Computed values

We ran HSE on Pb3ZnS2Se2 (space group R3m) and found that its calculated bandgap energy is 1.05 eV.
We ran HSE on hexagonal InAlO3 (space group P63/mmc) and found that its calculated bandgap energy is 4.02 eV.
We ran vdW-DF-cx on PtZnSi (space group F-43m) and found that its calculated bandgap energy is 0.00 eV.
We ran B3PW91 on CrN2 (space group P-6m2) and found that its calculated bandgap energy is 1.28 eV.
We ran SCAN on tetragonal ordered Sc0.5Al0.5N (space group P-4m2) and found that its calculated bandgap energy is 2.52 eV.
When monoclinic Cd6S5Se (space group C2/m) is calculated with HSE, the calculated bandgap energy is 0.94 eV.
When hexagonal MoO3 (space group P63) is calculated with r²SCAN, the calculated bandgap energy is 2.65 eV. Experiment gives MoO3 (orthorhombic alpha-MoO3, Pnma) a band gap of 3.2 eV.
When Ag2AuTlTiO4 (space group P-42m) is calculated with HSE, the calculated bandgap energy is 1.53 eV.
When K3RbGe2As4 (space group Cm) is calculated with RS-DDH, the calculated bandgap energy is 1.84 eV.
We ran vdW-DF-C09 on tetragonal ordered In0.25Ga0.75N (space group P-4m2) (uniaxial [100] strain of +1.5%) and found that its calculated bandgap energy is 0.84 eV. In the lab, In0.25Ga0.75N (alloy, wurtzite, P63mc) shows a band gap of 2.71 eV (film, spectroscopic ellipsometry).
When trigonal NaCaLaF6 (space group P3) is calculated with AM05, the calculated bandgap energy is 6.70 eV.
We ran GGA-PBEsol on Mg2Au4Se5S3 (space group P1) and found that its calculated bandgap energy is 0.38 eV.
When MgGeP2 (space group I-42d) is calculated with HSE, the calculated bandgap energy is 2.12 eV. Experimentally, MgGeP2 (sphalerite, F-43m) has a band gap of 2.0 eV.
We ran HISS+SOC on hexagonal Ca2PtAuP2 (space group P-6m2) (biaxial ε_∥ = +4.5%, (001) plane) and found that its calculated bandgap energy is 0.00 eV.
We ran HSE on tetragonal Pt2NiGa (space group P4/mmm) (strained +6.75% in shear between [001] and [100]) and found that its calculated bandgap energy is 0.00 eV.
We ran HSE on rhombohedral ordered Mg0.5Zn0.5S (space group R3m) and found that its calculated bandgap energy is 3.67 eV.